Simulation summary

Within MS0, Hg4PbSe2Te3 (I-4m2, No. 119) is found to have a cell volume per atom of 34.4 Å³/atom.
Within r²SCAN, Pt2Ag (Cmcm) is found to have a cell volume per atom of 15.8 Å³/atom.
Co5NbTi4 (P4/mmm, No. 123) (4 GPa) was studied in MACE-MPA-0 (machine-learned potential), where its cell volume per atom equals 13.2 Å³/atom.
barium silicide (BaSi2) (P4332, No. 212) (3 GPa) was studied in LDA, where its cell volume per atom equals 23.2 Å³/atom. Measurements on BaSi2 (P-3m1) at ambient pressure find a volume of 25.20 Å³/atom (diffraction).